DFT results

rev-vdW-DF2 predicts that Mo₃WS₈ (No. 25) (biaxially strained by +0.8% in the (010) plane) has a directionally averaged hole effective mass (harmonic mean) of 0.653 mₑ.
optB86b-vdW gives SnSi₇C₈ (No. 6) a directionally averaged hole effective mass (harmonic mean) of 0.662 mₑ.
In the lab, TaV2 (Fd-3m) shows a = 7.16 Å (diffraction). DFT-PBEsol gives C15 TaV2 (Fd-3m) a cell length a of 7.052 angstrom, a density of 10.71 g/cm^3, an avg. NN distance rNN of 2.637 angstrom, a shortest Ta–X distance (X in the first shell) of 2.923 angstrom and a d_max from Ta to its first coordination shell of 3.053 angstrom.
In the lab, unstrained Ta5N6 (P63/mcm) shows a volume of 10.92 Å³/atom (diffraction). PET-MAD-S 1.6 (machine-learned potential) gives Ta₅N₆ (No. 193) (biaxially strained by -1% in the (0001) plane) an atomic volume of 10.9 Å3/atom.
PBE+D3(BJ) predicts that SnCdO₂ (No. 99) has an atomic volume of 17.0 Å3/atom.
DFT-PBE gives TaWN₂ (No. 44) (biaxially strained by +0.5% in the (001) plane) a cell length a of 2.939 angstrom, a unit-cell parameter b of 5.806 angstrom, a cell parameter along the c axis of 5.026 angstrom, a density of 15.21 g/cm^3, an avg. NN distance rNN of 2.209 angstrom and a shortest Ta–X distance (X in the first shell) of 2.221 angstrom.
In experiments on TiS3 (P21/m), the optical gap is 1.07 eV (at an unstated temperature, from the photocurrent's spectrum, on interconnected ribbons). DFT (LDA) gives titanium trisulfide (TiS₃) (No. 11) (biaxially strained by +1.5% in the (001) plane) a computed electronic band gap of 0.21 eV.
PBE+U gives KVOF3 (C2/m) a net magnetic moment μ of 0.00 Bohr magnetons per atom.
DFT-PBE gives ZrVW (No. 74) (biaxially strained by -1% in the (001) plane) a cell length a of 5.249 angstrom, a unit-cell parameter b of 5.272 angstrom, a cell parameter along the c axis of 7.577 angstrom, a density of 10.33 g/cm^3, an avg. NN distance rNN of 2.782 angstrom and a shortest V–X distance (X in the first shell) of 2.636 angstrom.
HSE06@PBE predicts that MgGeSn2N4 (C2) (+1.5% shear strain between [001] and [010]) has a computed electronic band gap of 1.50 eV.
PBE+D3(BJ) gives VSnS₄ (No. 164) (uniaxial [1-100] strain of +1%, laterally clamped) a N(E) within ~0.2 eV of EF of 0.327 states/eV per atom, a spin polarization ratio near the Fermi energy of 90.21 %, a largest atomic spin magnetic moment of 1.101 μB, a total energy per atom referenced to zero strain of 0.731 meV/atom and a uniaxial stress (tension positive) of 1.294 GPa.
DFT-PBE predicts that Y₂GeSiO₇ (No. 8) (-1% uniaxial strain parallel to [001]) has an atomic volume of 13.8 Å3/atom.
PET-OMat-S (machine-learned potential) predicts that Si₂AlMo₂N₅ (No. 160) (remark: without LO-TO splitting) has a maximum zone-center phonon frequency (no LO-TO splitting) of 810 cm⁻¹.
PET-MAD-S 1.6 (machine-learned potential) predicts that TaSbO₅ (No. 107) (at 15 GPa) has an atomic volume of 16.4 Å3/atom.
PBE+D3(BJ) predicts that WMoTe₄ (No. 6) has an E_f of -0.18 eV per atom.
DFT-PBEsol predicts that RhCu3 (Cmmm) (-1.5% biaxial strain in the (001) plane) has a computed electronic band gap of 0.00 eV.